Highest zone-center phonon (calculated without LO-TO splitting): theory against experiment

T′-phase Sm2CuO4
- calculated, DFT-r2SCAN: 531 cm⁻¹
- measured: 534 cm⁻¹ (single crystal, 300 K, infrared reflectance)

ilmenite-type NiTiO3
- calculated, PBE0: 726 cm⁻¹
- calculated, DFT-PBEsol: 655 cm⁻¹
- calculated, DFT (LDA): 659 cm⁻¹
- calculated, DFT-PBE: 647 cm⁻¹
- calculated, DFT-HSE06: 724 cm⁻¹
- measured: 705 cm⁻¹ (powder, Raman spectroscopy)

chalcopyrite CuGaS2 (I-42d)
- calculated, DFT (LDA): 369.3 cm⁻¹
- calculated, DFT-HSE06: 364.1 cm⁻¹
- calculated, DFT-PBEsol: 356.4 cm⁻¹
- calculated, PBE0: 367 cm⁻¹
- calculated, DFT-PBE: 339 cm⁻¹
- measured: 372 cm⁻¹ (chalcopyrite, Raman spectroscopy)

Li2B4O7 (I41cd)
- calculated, DFT-PBEsol: 1480 cm⁻¹
- calculated, DFT-r2SCAN: 1506 cm⁻¹
- calculated, r2SCAN+rVV10: 1512 cm⁻¹
- measured: 1428 cm⁻¹ (Raman scattering)